Computed values

- BaLaS₂F in P4/nmm: HSE06 (remark: without LO-TO splitting) highest zone-center phonon 376 cm⁻¹
- TiPt₂Se₄Te₂ in P3̄m1: PBEsol magnetic moment 0.00 μB per atom
- HfZrPt₂Se₄Te₄ in Cm: SCAN+rVV10 density of states within about 0.4 eV of the Fermi level 0.186 states/eV per atom, energy of mixing from HfPtSe2Te2 and ZrPtSe2Te2 in the P3m1 structure 0.080 meV/atom
- Ta2NbSi2 in P4/mbm: PET-OMAD-S (machine-learned potential) (remark: without LO-TO splitting) highest zone-center phonon 465 cm⁻¹
- LiAlC₂O₆ in R3̄: r²SCAN (remark: doubtful) hole mass (harmonic mean over directions) 3.510 m_e
- Li2ZnGeSe4 in I-42m: r²SCAN volume 23.0 Å³ per atom; vs expt.: Li2ZnGeSe4 (Pc): volume = 23.15 Å³/atom (296 K, diffraction)
- Li2Ba2BiAs in P-6m2: r²SCAN lattice thermal conductivity along the c axis at 300 K 1.279 W/(m K)
- HfAuGa in F4̄3m: PET-OMat-S (machine-learned potential) formation energy -0.50 eV per atom
- SrPbC₄N₄S₄ in C2: PBEsol electron effective mass 0.83 electron masses
- LaNaOTe in P4/nmm: BEEF-vdW elastic constant C33 74.94 GPa, elastic constant C44 23.67 GPa, Poisson's ratio (Hill average) 0.265, longitudinal speed of sound in a polycrystal 4.086 km/s, transverse speed of sound in a polycrystal 2.310 km/s, elastic Debye temperature 262.9 K
- InGaAl3P5 in Imm2, -0.5% biaxial strain in the (001) plane: r²SCAN lattice constant a 3.908 Å, lattice constant b 3.908 Å, lattice constant c 27.95 Å, density 3.271 g/cm³, mean distance to the nearest neighbour 2.386 Å, shortest distance from P to its first shell of neighbours 2.365 Å
- ScNbCr₄ in F4̄3m: PBEsol density of states within about 0.2 eV of the Fermi level 0.558 states/eV per atom, shear modulus (Hill average) 71.60 GPa, Young's modulus (Hill average) 192.4 GPa, elastic constant C11 289.6 GPa, elastic constant C12 162.3 GPa, elastic constant C44 77.46 GPa
- NaAl₂BiO₆ in R3, with the lattice vectors of NaTi₂BiO₆: r²SCAN (remark: doubtful) mean electronic relative permittivity 4.861, long-wavelength refractive index (mean over directions) 2.205
- MgZnK₂F₆ in Fm3̄m, with the lattice vectors of MgZnTl₂F₆: r²SCAN computed band gap 6.29 eV
- ScPd₅As in P4/mmm: PBEsol phonon-limited resistivity at 300 K 17.1 μΩ cm
- TiPtAu₂ in P4/mmm: PBEsol lowest optical phonon at the zone centre (negative if imaginary) 68.71 cm⁻¹